Computed values

1. Ag (I4/mmm): SevenNet-l3i5 (machine-learned potential) volume 18.2 Å³ per atom; vs experiment: Ag (Fm-3m): volume 17.06 Å³/atom (diffraction)
2. WPt$_3$S$_8$ (C2/m): r²SCAN+rVV10 volume 18.9 Å³ per atom
3. Na$_2$Li$_2$HfS$_2$O$_2$ (C2/m): DFT-PBEsol volume 14.6 Å³ per atom
4. La$_4$IrRh$_3$Au$_2$ (Cm), +0.75% uniaxial strain along [100]: DFT-HSE06 volume 23.3 Å³ per atom
5. Y$_2$Zn$_2$In (P4/mbm): DFT-PBEsol volume 21.8 Å³ per atom
6. Zr$_4$PtCu (I422): MACE-MPA-0 (machine-learned potential) volume 20.1 Å³ per atom
7. MoCr4Al (F-43m): r²SCAN+rVV10 volume 12.6 Å³ per atom
8. AlB2-type ZrB2 (P6/mmm): DFT-HSE06 volume 10.2 Å³ per atom; vs experiment: volume 10.18 Å³/atom (diffraction)
9. Fe$_5$Co$_2$Pt (I-4m2): DFT-PBEsol (remark: doubtful: the cells may differ in a second way, such as a distortion that only some of them made, so their differences needn't come from the stated change) volume 11.6 Å³ per atom
10. Ca$_2$BiSbO$_6$ (C2/m): DFT-PBEsol volume 13.9 Å³ per atom
11. AgCu$_3$Al$_6$ (P3m1): LAK volume 15.7 Å³ per atom
12. Co$_5$In$_2$Ni (R3m): DFT-r2SCAN volume 13.6 Å³ per atom
13. SbS (C2/c), at 3 GPa: r²SCAN+D3(BJ) volume 24.6 Å³ per atom
14. SrTi$_2$HfO$_6$ (P4/mmm), at 2 GPa: DFT-PBEsol volume 11.2 Å³ per atom
15. FeSi5 (I4/mcm), -3% biaxial strain in the (001) plane: DFT-HSE06 volume 12.2 Å³ per atom
16. Pb$_2$MgCdSn$_2$Se$_6$ (C2), -1.5% biaxial strain in the (010) plane: DFT-PBEsol volume 25.0 Å³ per atom
17. Pb$_4$Sn$_3$Te$_7$ (R3m): SevenNet-0 (machine-learned potential) volume 34.3 Å³ per atom
18. CuAl2-type AgIn$_2$, -0.75% uniaxial strain along [001]: HISS volume 22.4 Å³ per atom; vs experiment: unstrained AgIn2 (I4/mcm): volume 22.17 Å³/atom (diffraction)
19. Ca$_8$Pd (Fm-3m): PET-OMat-S (machine-learned potential) volume 39.4 Å³ per atom
20. ZrRh$_2$Ga (Fm-3m): DFT-PBEsol volume 15.3 Å³ per atom
21. ordered Zr$_{0.5}$Ti$_{0.5}$O$_2$ (I4$_1$md), at 6 GPa: revTPSS volume 11.5 Å³ per atom
22. WAlO4 (Cmmm), +1.5% uniaxial strain along [010]: DFT-r2SCAN volume 10.0 Å³ per atom; vs experiment: unstrained WAlO4 (C2/m): volume 9.78 Å³/atom (diffraction)
23. Ca$_3$CdO (Pm-3m): DFT-r2SCAN volume 23.1 Å³ per atom
24. Nb$_6$FeSb$_2$ (P-62m): r²SCAN+rVV10 volume 18.0 Å³ per atom